compound; space group; system; theory; remark; result; lab value
Ba2ZnTeO6; C2/m; -; r2SCANh; without LO-TO splitting; highest phonon wavenumber at q = 0 (without LO–TO splitting) 764 1/cm; -
MnIr2; Immm; -; r2SCAN; -; enthalpy of formation -0.2 eV atom⁻¹; -
CdZn2Te3; Cc; -; r2SCAN; -; incompressibility 47 GPa; -
MgZr4C3; R-3m; -; r2SCAN; -; "net transport spin polarization along the majority-spin direction 0.00 %; lowest plasma frequency ωp along any direction 2.16 eV; largest principal plasma frequency 2.85 eV; ρ0λ 29.7 10⁻¹⁶ Ω m²; (ρλ)_min (best transport axis) 25.8 10⁻¹⁶ Ω m²; ρ0λ along the worst transport axis 42.6 10⁻¹⁶ Ω m²"; -
PbCu2O2; C2/c; temperature: 600, bands: hse06, carriers: holes, doping: 19; strained cells' levels (r2SCAN, without spin-orbit coupling); -; hole deformation potential 1.3 eV; -
NaYIrO4; Amm2; -; r2SCAN; -; "density 7.53 g cm⁻³; formation energy ΔEcp relative to the most competing phases 42 meV atom⁻¹; E_coh per atom 5.53 eV atom⁻¹; density of states at the Fermi level 0.19 per eV per atom"; -
ordered ZnTe0.5Se0.5; P-4m2; -; ensemble Monte Carlo (on r2SCAN's valleys corrected by HSE06); -; "electron velocity roll-off from the peak field Ep to 2E_p 26 %; peak drift velocity vp of electrons 1.52 10⁷ cm/s; field strength at which the electron drift velocity rises to 90% of its maximum 18 kV/cm; μe along the field (Monte Carlo) 940 cm² V⁻¹ s⁻¹; field E_peak of maximum electron drift velocity 24 kV/cm; ensemble-averaged electron energy at a field strength of 100 kV/cm 0.964 eV"; -
ordered Cd0.5Zn0.5Te; I-42d; -; Boltzmann equation in r2SCAN+rVV10; -; "off-diagonal share of the lattice thermal conductivity at 300 K from r2SCAN Boltzmann transport 2.06 %; ratio of largest to smallest principal lattice thermal conductivity at 300 K from the phonon Boltzmann equation at the r²SCAN level 1.09; κ_lat along the lowest-conductivity axis (T = 300 K, BTE, r²SCAN) 5.08 W m-1 K-1; average phonon linewidth-to-frequency ratio at 300 K from the Boltzmann transport equation with r2SCAN 1.50 %; direction-averaged lattice contribution to the thermal conductivity at 300 K from Boltzmann transport theory at the r2SCAN level 5.38 W m-1 K-1"; Cd0.5Zn0.5Te (alloy, F-43m): thermal conductivity 2.473 W/(m K) (295 K, photopyroelectric diffusivity and effusivity)